First-principles data

HSE06 hybrid DFT gives InSbS2 (R3m) a calculated band gap of 0.74 eV.
evGW0@r2SCAN gives Cs3H2F (Immm) a calculated band gap of 5.54 eV.
DFT-LDA predicts that the Zr-Rh-Al compound ZrRhAl (P-62m) has a calculated band gap of 0.00 eV.
DFT-LDA predicts that barium iridium sulfide (Ba4IrS6) (R-3c) has a calculated band gap of 0.00 eV.
r2SCAN meta-GGA gives the Ti-Rh-Zn-Ga compound Ti2Rh2ZnGa (C2/m) a calculated band gap of 0.00 eV.
HSE06 hybrid DFT gives Cs2US4 (I4/mmm) a calculated band gap of 1.52 eV.
RS-DDH gives BaGe7P12 (R-3) ((0001) in-plane biaxial strain of +2%) a calculated band gap of 1.40 eV. When unstrained BaGe7P12 (R-3) is measured, the band gap is 1.6 eV (powder, diffuse reflectance).
PBEsol+DMFT predicts that gold copper iron oxide (AuCuFe2O4) (P-6m2) has a calculated band gap of 2.19 eV.